Calculated properties

At the vdW-DF-C09 level, MgYAu2 in Fm-3m (remark: doubtful: it includes the strain energy of another functional's geometry) shows an E_form of -0.8 eV atom⁻¹.
At the optB88-vdW level, Zn3InAlSeS5 in R3 shows an electron effective mass of 0.22 m_0.
At the DFT (LDA) level, the Ca-Cu-Sn compound CaCuSn in P4/nmm, No. 129 shows a DOS near E_F (about ±0.2 eV) of 0.503 states/eV per atom.
At the DFT-r2SCAN level, In5AlP5As in P3m1, No. 156 (remark: without LO-TO splitting) shows a highest phonon wavenumber at q = 0 (without LO–TO splitting) of 438 cm-1.
According to r2SCAN+rVV10, Al4Si4Te3S in Pm, No. 6 has an average distance between Te and its 3 nearest neighbours of 2.638 Å and an average distance between S and its 3 nearest neighbours of 2.368 Å.
At the r2SCAN+rVV10 level, Zn5S4Se in Imm2, No. 44 shows an electron effective mass of 0.18 m_0.
According to DFT-HSE06, the indium gallium nitride InGaN2 in P3m1, No. 156 (P = 3 GPa) has a calculated band gap of 1.5 eV. Measurements on In0.5Ga0.5N (alloy, wurtzite, P63mc) find a band gap of 1.75 eV (film, 295 K, optical absorption).
At the EAM (force field) level, the Ni-Al compound Ni2Al in Cmc21, No. 36 (P = 10 GPa) shows a lowest optical-branch frequency at the BZ center (negative for an imaginary mode) of 58.67 cm-1.
At the DFT (LDA) level, white P in P-1 shows a volume per atom of 22 Å³/atom. When it is measured, the volume is 26.47 Å³/atom (158 K, diffraction).
According to DFT-PBEsol, the strontium lithium hafnium selenide Sr2Li2HfSe5 in C2/m, No. 12 ((001) biaxial strain, ε = -1.5%) has a calculated direct band gap of 0.848 eV.
At the DFT-HSE06 level, the iron tin germanide Fe6SnGe in P4/mmm, No. 123 (using the Fe6AlGe cell parameters) shows a DOS near E_F (about ±0.2 eV) of 0.300 states/eV per atom, a spin polarization around the Fermi energy of -33.20 % and a maximum spin magnetic moment on a single atom of 3.009 μB.
According to DFT-PBEsol, the scandium vanadium boride ScV3B8 in P6/mmm, No. 191 has an incompressibility of 270 GPa.
According to DFT-PBEsol, the lithium yttrium sulfide LiYS2 in R3m, No. 160 has an electron effective mass of 0.65 m_0.
According to DFT-PBEsol, the calcium rhodium zinc boride CaRh2Zn2B in P4/mmm, No. 123 has a DOS near E_F (about ±0.2 eV) of 0.365 states/eV per atom, a G_H of 69.77 GPa, a polycrystalline Young's modulus (Hill) of 176.8 GPa, an elastic constant C11 of 310.2 GPa, an elastic constant C12 of 70.43 GPa and an elastic constant C13 of 55.74 GPa.
At the EAM (force field) level, NiAg3 in P4/mmm shows an incompressibility of 111 GPa.
At the DFT-PBEsol level, the Hf-Fe-Ga compound HfFeGa5 in P4/mmm, No. 123 ([100] axis strained uniaxially by -2.4%) (remark: without LO-TO splitting) shows a highest phonon wavenumber at q = 0 (without LO–TO splitting) of 324 cm-1.
At the r2SCAN+SOC level, the Fe-Ir compound FeIr7 in Fm-3m, No. 225 (remark: not the ground state) shows a magnetic moment of 0.6 μ_B/atom.
According to EAM (force field), the W-Ta-Cu compound WTaCu2 in P-6m2, No. 187 has a volume per atom of 15 Å³/atom.
At the DFT-r2SCAN level, the scandium aluminum nitride ScAlN2 in I41/amd, No. 141 (P = 12 GPa) shows a lowest optical-branch frequency at the BZ center (negative for an imaginary mode) of 192.6 cm-1.
According to PBEsol+SOC, the Hf-Ti-Mo-Co compound HfTiMoCo in P4mm, No. 99 (using the HfTiMoPt cell parameters) has a DOS near E_F (about ±0.2 eV) of 0.994 states/eV per atom, a maximum spin magnetic moment on a single atom of 0.655 μB and a largest orbital moment magnitude on any atom of 0.055 μB.
According to DFT-HSE06, tin dioxide in I-42d, No. 122 has a volume per atom of 23 Å³/atom. When SnO2 (P42/mnm) is measured, the volume is 11.97 Å³/atom (diffraction).
According to DFT-PBEsol, Cd2MgS2Te in Imm2 has a volume per atom of 27 Å³/atom.
According to r2SCAN+D3(BJ)-ATM, Ba3SrTa2S9 in P-3m1 has a calculated direct band gap of 0.988 eV.
According to MACE-MPA-0 (machine-learned potential), La3FeBi in R3m (remark: without LO-TO splitting) has a highest phonon wavenumber at q = 0 (without LO–TO splitting) of 111 cm-1.